First-principles data

According to PET-OMAD-S (machine-learned potential), YAu₄ in I4/mmm (remark: without LO-TO splitting) has a highest Γ-point phonon frequency of 188 cm-1.
According to r2SCAN, BaCu₂GeS₃Se in P1 (remark: without LO-TO splitting) has a highest Γ-point phonon frequency of 383 cm-1.
According to r2SCAN, Zn3SiGe2P6 in C2 (remark: without LO-TO splitting) has a highest Γ-point phonon frequency of 472 cm-1.
According to r2SCAN, GaAsO4 in Cmmm (remark: without LO-TO splitting) has a highest Γ-point phonon frequency of 838 cm-1.
According to r2SCAN, Ti₃Sn in Pm3̄m (uniaxial strain ε = +1% along [111]) (remark: without LO-TO splitting) has a highest Γ-point phonon frequency of 252 cm-1.
At the SevenNet-0 (machine-learned potential) level, ordered YTe₀.₅Se₁.₅ in P4̄m2 (remark: without LO-TO splitting) shows a highest Γ-point phonon frequency of 149 cm-1.
At the MACE-MPA-0 (machine-learned potential) level, AuNi in Pm-3m (remark: without LO-TO splitting) shows a highest Γ-point phonon frequency of 167 cm-1.
At the PET-OMAD-S (machine-learned potential) level, Mo₂CuAl in I4/mmm (remark: without LO-TO splitting) shows a highest Γ-point phonon frequency of 357 cm-1.
At the PBEsol level, YNiSiN in P4/nmm (remark: without LO-TO splitting) shows a highest Γ-point phonon frequency of 821 cm-1.
At the PBEsol level, Sc₃Zn₂Ga in P3̄m1 (+1.6% (0001) biaxial strain, out-of-plane dimension fixed) (remark: without LO-TO splitting) shows a highest Γ-point phonon frequency of 234 cm-1.
According to HSE06, Na2AcYS4 in P2/m (at 6 GPa) (remark: without LO-TO splitting) has a highest Γ-point phonon frequency of 302 cm-1.
At the HSE06 level, V₄MoAl in P4/mmm (remark: without LO-TO splitting) shows a highest Γ-point phonon frequency of 348 cm-1.
According to HSE12, Ti₂Sn in P6₃/mmc (remark: without LO-TO splitting) has a highest Γ-point phonon frequency of 301 cm-1.
At the r2SCAN level, Mg₂SiSe₄ in I4̄2m (remark: without LO-TO splitting) shows a highest Γ-point phonon frequency of 433 cm-1.
According to r2SCAN, ordered Ba₀.₅Sr₀.₅CaOTe in P3m1 (remark: without LO-TO splitting) has a highest Γ-point phonon frequency of 552 cm-1.
According to PBE0-1/3, ordered NaIn₀.₅Ga₀.₅Se₂ in I4̄ (at 0.5 gigapascals) (remark: without LO-TO splitting) has a highest Γ-point phonon frequency of 259 cm-1.
According to PBEsol, Hf₂WAl₃ in R3̄m (uniaxial strain ε = +3% along [0001]) (remark: without LO-TO splitting) has a highest Γ-point phonon frequency of 500 cm-1.
According to LDA, half-Heusler HfPtGe in F-43m (+2.4% uniaxial strain along [001]) (remark: without LO-TO splitting) has a highest Γ-point phonon frequency of 187 cm-1.
At the r2SCAN level, CsRb₂At₃ in P3̄m1 (+1% (0001) biaxial strain, out-of-plane dimension fixed) (remark: without LO-TO splitting) shows a highest Γ-point phonon frequency of 78 cm-1.
According to HSE06, Ru₂NiAl₃ in P3̄m1 (biaxial ε∥ = +1.5%, (0001) plane) (remark: without LO-TO splitting) has a highest Γ-point phonon frequency of 368 cm-1.
According to r2SCAN+D3(BJ), PF₅ in P6₃/mmc (at 1 gigapascals) (remark: without LO-TO splitting) has a highest Γ-point phonon frequency of 1006 cm-1.
Experimentally, unstrained GaAs (F-43m) has a highest zone-centre phonon of 267.5 cm⁻¹ (zone-centre TO phonon). According to SevenNet-l3i5 (machine-learned potential), SC16 GaAs (uniaxial strain ε = +3% along [001]) (remark: without LO-TO splitting) has a highest Γ-point phonon frequency of 210 cm-1.
According to PBEsol, TaNi in P4/nmm (+1.5% (001) biaxial strain, out-of-plane dimension fixed) (remark: without LO-TO splitting) has a highest Γ-point phonon frequency of 215 cm-1.
According to MACE-MPA-0 (machine-learned potential), ordered Cs₀.₅K₀.₅LiSnS₂ in Cm (remark: without LO-TO splitting) has a highest Γ-point phonon frequency of 406 cm-1.